Simulation summary

r2SCAN meta-GGA gives layered hexagonal aluminum nitride (ε_biax = -0.75% in the (10-10) plane) (remark: without LO-TO splitting) a maximum zone-center phonon frequency (no LO-TO splitting) of 709 cm⁻¹. Experiment gives AlN (F-43m) a highest zone-centre phonon of 646 cm⁻¹ (film, infrared spectroscopic ellipsometry).

PET-OMAD-S (machine-learned potential) gives In2BP3 (space group P3m1) (remark: without LO-TO splitting) a maximum zone-center phonon frequency (no LO-TO splitting) of 705 cm⁻¹.

PET-MAD-S 1.6 (machine-learned potential) predicts that α-PbO2-type titanium dioxide (ε_[001] = +0.5%, uniaxial) (remark: without LO-TO splitting) has a maximum zone-center phonon frequency (no LO-TO splitting) of 797 cm⁻¹. Experimentally, unstrained TiO2 (rutile, P42/mnm) has a highest zone-centre phonon of 24.78 THz (B2g mode, Raman scattering).

DFT (PBE) predicts that Al₂NP (space group P3m1, trigonal) (ε_[1-100] = -2.4%, uniaxial) (remark: doubtful: the k-mesh, or the interpolation on it, may be too coarse; without LO-TO splitting) has a maximum zone-center phonon frequency (no LO-TO splitting) of 632 cm⁻¹.

PET-OMAD-S+D3(BJ) (machine-learned potential) predicts that selenium (space group P3₁21, trigonal) (remark: without LO-TO splitting) has a maximum zone-center phonon frequency (no LO-TO splitting) of 215 cm⁻¹. As measured, it has a highest zone-centre phonon of 237 cm⁻¹ (Raman-active A1 mode).

PET-MAD-S 1.6 (machine-learned potential) predicts that SnSi₄C₃Ge₂ (space group R3m, rhombohedral) (remark: without LO-TO splitting) has a maximum zone-center phonon frequency (no LO-TO splitting) of 847 cm⁻¹.

PET-OMAD-S (machine-learned potential) gives gamma-molybdenum monocarbide (space group P-6m2, hexagonal) (+2.25% [1-100]/[11-20] shear strain) (remark: without LO-TO splitting) a maximum zone-center phonon frequency (no LO-TO splitting) of 588 cm⁻¹.

r2SCAN meta-GGA gives Pb₂SeTe (space group R-3m, rhombohedral) (ε_biax = +1% in the (0001) plane) (remark: without LO-TO splitting) a maximum zone-center phonon frequency (no LO-TO splitting) of 122 cm⁻¹.

PBE+D3(BJ) predicts that cassiterite (tin dioxide) (+0.75% [100]/[001] shear strain) (remark: without LO-TO splitting) has a maximum zone-center phonon frequency (no LO-TO splitting) of 713 cm⁻¹. When unstrained SnO2 (rutile, P42/mnm) is measured, the highest zone-centre phonon is 782 cm⁻¹ (single crystal, B2g).

r2SCAN meta-GGA predicts that a two-dimensional crystal of nickel chloride (+2.4% in-plane biaxial strain) (remark: without LO-TO splitting) has a maximum zone-center phonon frequency (no LO-TO splitting) of 277 cm⁻¹.

PET-OMAD-S (machine-learned potential) predicts that LaAgO₂ (space group R-3m, rhombohedral) (remark: without LO-TO splitting) has a maximum zone-center phonon frequency (no LO-TO splitting) of 558 cm⁻¹.

PET-OMat-S (machine-learned potential) gives ZnSiN2 (space group P3m1) (+1.5% biaxial strain in the (0001) plane, other dimensions held) (remark: without LO-TO splitting) a maximum zone-center phonon frequency (no LO-TO splitting) of 962 cm⁻¹.

DFT (PBEsol) gives Al₂PAs (space group P-4m2, tetragonal) (remark: without LO-TO splitting) a maximum zone-center phonon frequency (no LO-TO splitting) of 413 cm⁻¹.

DFT (PBE) predicts that a two-dimensional crystal of WMoTe₄ (-0.8% in-plane biaxial strain) (remark: without LO-TO splitting) has a maximum zone-center phonon frequency (no LO-TO splitting) of 279 cm⁻¹.

GFN1-xTB (tight binding) gives zinc-blende SnGe (ε_biax = +3% in the (001) plane) (remark: without LO-TO splitting) a maximum zone-center phonon frequency (no LO-TO splitting) of 222 cm⁻¹.

PET-OMat-S (machine-learned potential) predicts that Li₂TaSbO₆ (space group R3, rhombohedral) (remark: without LO-TO splitting) has a maximum zone-center phonon frequency (no LO-TO splitting) of 831 cm⁻¹.

DFT (PBE) gives defect chalcopyrite zinc indium selenide (ε_biax = -1% in the (001) plane) (remark: without LO-TO splitting) a maximum zone-center phonon frequency (no LO-TO splitting) of 205 cm⁻¹.

Tersoff (force field) gives GeSi5 (space group P2/m) (at 2 GPa) (remark: without LO-TO splitting) a maximum zone-center phonon frequency (no LO-TO splitting) of 545 cm⁻¹.

PET-OMAD-S (machine-learned potential) gives InAg4Cd2Sn (space group R-3m) (remark: without LO-TO splitting) a maximum zone-center phonon frequency (no LO-TO splitting) of 128 cm⁻¹.

DFT (PBEsol) gives L12 Cu3Ag (space group Pm-3m) (-2% biaxial strain in the (001) plane) (remark: without LO-TO splitting) a maximum zone-center phonon frequency (no LO-TO splitting) of 245 cm⁻¹.

DFT (PBE) gives hawleyite (cadmium sulfide) (remark: without LO-TO splitting) a maximum zone-center phonon frequency (no LO-TO splitting) of 217 cm⁻¹. When CdS (F-43m) is measured, the highest zone-centre phonon is 246 cm⁻¹ (film, 4.1 nm, 100 K, in situ resonant Raman).

DFT (PBEsol) predicts that cubic perovskite CsCdF3 (space group Pm-3m) (+1% biaxial strain in the (001) plane) (remark: without LO-TO splitting) has a maximum zone-center phonon frequency (no LO-TO splitting) of 396 cm⁻¹.

SevenNet-0 (machine-learned potential) predicts that Ag₂In₃ (space group C2/m, monoclinic) (remark: without LO-TO splitting) has a maximum zone-center phonon frequency (no LO-TO splitting) of 127 cm⁻¹.

rigid-ion Morse (force field) gives SnGeO₄ (space group P2₁/c, monoclinic) (ε_biax = -0.8% in the (001) plane) (remark: without LO-TO splitting) a maximum zone-center phonon frequency (no LO-TO splitting) of 874 cm⁻¹.